Sr2LaTaAs4 (space group C2/m), (100) surface, 14.3 Å film / PET-OMat-S (machine-learned potential) / surface energy 0.95 J/m2
SrBe3O4 (space group P-62c) / DFT (PBE) / cell length a 4.627 Å / cell length c 8.996 Å; vs measured: a = 4.596, c = 8.93 Å (diffraction)